DFT (r2SCAN) predicts that CaMnIrO6 in Fdd2, no. 43 has a net magnetic moment of 0.0 μB per atom.
hybrid DFT (HSE06) predicts that Cs2BeS2 in Ibam, no. 72 has a computed band gap of 3.9 eV.
DFT-PBE predicts that HoRu2Ge2 in I4/mmm, no. 139 (remark: 4f moments left out) has a net magnetic moment of 0.0 μB per atom.
DFT-PBE predicts that Ba2HfSnO6 in Fm-3m, no. 225 has a density of 7.55 g/cm³, an energy above competing phases of -20 meV/atom and a cohesive energy of 5.97 eV/atom.
hybrid DFT (HSE06) gives NaCuSe in P4/nmm, no. 129 a computed least direct gap of 1.23 eV.
DFT (r2SCAN) predicts that YbNi2Ge2 in I4/mmm, no. 139 has a density of 9.09 g/cm³, an energy above competing phases of -54 meV/atom, a cohesive energy of 4.45 eV/atom and a states at Fermi level of 0.87 per eV per atom.
DFT (r2SCAN) predicts that TaBeB2 in Pnma, no. 62 has a net magnetic moment of 0.0 μB per atom.
DFT (r2SCAN) gives UAlSi in I-4m2 a density of 7.88 g/cm³, an energy above competing phases of 14 meV/atom, a cohesive energy of 4.92 eV/atom and a states at Fermi level of 0.31 per eV per atom.
When SrI2 (Pbca) is measured, the formation enthalpy is -135.5 kcal/mol (298 K). r2SCAN+rVV10 gives strontium diiodide (SrI2) in P42/m, no. 84 a formation energy of -1.9 eV per atom.
a learned potential, on a structure that the potential relaxed and DFT didn't gives Sn3S13 in Cm, no. 8 a volume by a learned potential, on a structure that it relaxed and DFT didn't of 23.87 Å³ per atom, a formation energy by a learned potential, on a structure that it relaxed and DFT didn't of -0.261 eV per atom and an energy above rivals by a learned potential, on a structure that it relaxed and DFT didn't of 32 meV per atom.
r2SCAN+U predicts that CrCl in Fm-3m, no. 225 has a density of 3.57 g/cm³, an energy above competing phases of 488 meV/atom and a states at Fermi level of 0.16 per eV per atom.
r2SCAN+rVV10 predicts that AsOBr3 in Pnma has a net magnetic moment of 0.0 μB per atom.
r2SCAN+D4 gives LiCdF3 in R3c a net magnetic moment of 0.0 μB per atom.
r2SCAN+rVV10 predicts that K3TiS4 in Pmm2, no. 25 has a net magnetic moment of 0.0 μB per atom.
PBE linear response, Monte Carlo predicts that LiMnAuAl in F-43m, no. 216 (transition: Curie) has a Curie temperature by linear response of 856 K.
Measurements on BaFeO3 (R3m) find a volume of 13.08 Å³/atom (293 K, diffraction). r2SCAN+U gives BaFeO3 in C2/c, no. 15 a volume of 14 Å³ per atom.
DFT (r2SCAN) predicts that Mn3S4 in Cmmm has a net magnetic moment of 0.0 μB per atom.
hybrid DFT (HSE06) predicts that cubic antiperovskite Mg3PN has a computed band gap of 2.5 eV.
DFT (r2SCAN) gives BAsS4 in I-4, no. 82 a volume of 21 Å³ per atom.
DFT-PBEsol predicts that NaVWO6 in P3 has a computed band gap of 3.0 eV.
DFT-PBE predicts that MnHfO3 in R-3, no. 148 has a largest atomic moment of 4.08 μB, a magnetisation of 0.00 T and a lead of parallel spins over the best other order of -35.9 meV per magnetic atom.
DFT (r2SCAN) predicts that LaEuO3 in Pnma, no. 62 has a volume of 16 Å³ per atom.
DFT-PBE predicts that TbB2H2 in P-3m1, no. 164 has a bulk modulus of 147 GPa.
As measured, K2TeBr6 (P21/c) has a volume of 33.61 Å³/atom (diffraction). HSEsol predicts that monoclinic potassium hexabromotellurate(IV) has a volume of 34 Å³ per atom.